Calculated properties

Crystal	Space group	System	Functional	Remark	Result	lab value
BiBaKI6	#149	-	r²SCAN+SOC	-	V/N 51 Å³ per atom	-
NiCoHfSi3	#160	-0.5% biaxial strain parallel to (0001)	hybrid DFT (HSE06)	-	near-Fermi-level density of states (DOS, window half-width ≈ 0.2 eV) 0.253 states/eV per atom; energy relative to the unstrained structure 0.659 meV atom⁻¹; average in-plane normal stress (+ tensile, − compressive) -1.410 GPa	-
In2C3	C2/m	-	DFT (r2SCAN)	-	near-Fermi-level density of states (DOS, window half-width ≈ 0.2 eV) 0.089 states/eV per atom	-
LiNbO3-type zinc metagermanate	-	-	MACE-MPA-0+D3(BJ) (machine-learned potential)	-	formation energy per atom -1.7 eV/atom	-
GaRbPH	#156	-	DFT-PBEsol	-	ε(0) 10	-
Ti2CuRu	#225	-	DFT (r2SCAN)	-	single-crystal elastic constant C44 80.91 GPa; Voigt-Reuss-Hill Poisson ratio ν_VRH 0.380; longitudinal wave velocity of the polycrystalline aggregate 5.767 km s⁻¹; transverse wave speed c_T in a polycrystalline solid 2.537 km s⁻¹; θ_D from elastic constants 350.4 K	-
rhombohedral tungsten(IV) sulfide	-	-1.2% biaxial strain parallel to (0001)	PET-MAD-S 1.6+D3(BJ) (machine-learned potential)	-	V/N 17 Å³ per atom	unstrained WS2 (R3m): volume = 17.74 Å³/atom (diffraction)
2H-VSe2	P63/mmc	-	BEEF-vdW	-	V/N 22 Å³ per atom	-
ordered AlP0.25As0.75	#160	at 6 GPa	PET-OMAD-S (machine-learned potential)	-	direction-averaged lattice contribution to the thermal conductivity at 300 K 34.79 W/m·K; κ_L perpendicular to c at 300 K 38.71 W/m·K; directionally averaged lattice thermal conductivity at 300 K without isotope scattering 34.79 W/m·K	-
Sc2InAlN4	R3m	+2.25% biaxial strain in the (0001) plane	DFT-PBEsol	-	V/N 11 Å³ per atom	-
Nb2CrTaV2C6	#5	-	DFT (LDA)	not the ground state; doubtful: it includes the strain energy of another functional's geometry	mixing energy relative to VTaNbC3 and VCrNbC3 in the Imm2 structure 8.012 meV atom⁻¹	-
HfNb2	Cmmm	on the lattice of TaNb2	hybrid DFT (HSE06)	-	calculated energy gap 0.0 eV	-